Simulation summary

Crystal; Space group; System; Method; Calculated band gap [eV]; lab value
ordered Mg0.5Hg0.5O; R-3m, rhombohedral; uniaxial strain ε = +1% along [1-100]; DD-RSH-CAM; 4.22; -
CaO6TiY2; R3, rhombohedral; -; vdW-DF-cx; 3.64; -
Au2Ga2GdSr; P-3m1, trigonal; -; HSE06 hybrid DFT; 0.00; -
ordered Mo0.375W0.625; I-4m2, tetragonal; -; HSE06 hybrid DFT; 0.00; -
CdLi2Se3SnTe; Cm, monoclinic; -; HISS; 2.26; -
Ag2CuSbTe4; I-42m, tetragonal; -; HSE06 hybrid DFT; 0.00; -
NiP2W; P6_3/mmc, hexagonal; -; HSE06 hybrid DFT; 0.00; -
Nb2Pt; I4/mcm, tetragonal; +1.6% (001) biaxial strain, out-of-plane dimension fixed; DFT (PBEsol); 0.00; unstrained Nb2Pt (P42/mnm): band gap = 0 eV (a metal, no gap)
In2AlAsSb2; P3m1; -; DFT (PBEsol); 0.00; -
AgGa2La; R-3m, rhombohedral; -; HSE06 hybrid DFT; 0.00; -
Ag2ZnSnS4; I-42m; +0.5% biaxial strain in the (001) plane; evGW@r2SCAN; 1.40; -
Zr3PtSe8; P-3m1; at 6 GPa; OFR2; 0.00; -
ordered LiCl0.5Br0.5; I-42d, tetragonal; -; HSE06 hybrid DFT; 6.51; -
hexagonal diamond Si; P63/mmc; +3% shear strain between [1-100] and [0001]; DFT-LDA; 0.24; unstrained Si (4-layer polytype, P63/mmc): band gap = 1.2 eV (optical transmission)
AsHfNbP; P6_3mc, hexagonal; using the HfZrAsP cell parameters; r2SCAN meta-GGA; 0.00; -
PbBiO2I; I4mm; -; AM05; 1.74; PbBiO2I (alloy, I4/mmm): band gap = 2.34 eV (optical absorption)
IrPtRh2; I-4m2, tetragonal; -; HSEsol; 0.00; -
zinc-blende ZnSe; F-43m, cubic; +1% [110] uniaxial strain, lateral dimensions fixed; MGGAC; 2.64; ZnSe (F-43m): band gap = 2.7 eV (p-type)
MgCdSe2; R3m; -; AM05; 1.15; -
N3Sc2Zr; Immm, orthorhombic; -; DFT-LDA; 0.00; -
GaN3Sc2; I4/mmm, tetragonal; (001) plane strained biaxially by -1%; DFT-LDA; 0.31; -
NiRuTiZn; Pmmm, orthorhombic; -; rSCAN; 0.00; -
B2BaCdO5; C2, monoclinic; -; sX-LDA; 4.26; -
K2LiScI2Br4; I4/m; -1.5% biaxial strain in the (110) plane; DD-r2SCANH; 5.38; -
YRuSi; P4/nmm; -; HSE06 hybrid DFT; 0.00; -
CsCoS2; Immm; -; DFT (PBEsol); 0.00; -
CaCdOTe; P63mc; -; HSE06 hybrid DFT; 1.37; -
BaCdGe; P6_3/mmc, hexagonal; -; DFT-LDA; 0.00; -
CaEuGe6PdPt; Amm2, orthorhombic; -; HSE06 hybrid DFT; 0.00; -
Mo2S8TaW; P3m1, trigonal; -; HISS; 0.00; -
BeSe2Zn; Pna2_1, orthorhombic; 1.5 GPa; TASK; 4.20; -
BeRu3Ti4; Im-3m, cubic; -; r2SCAN meta-GGA; 0.00; -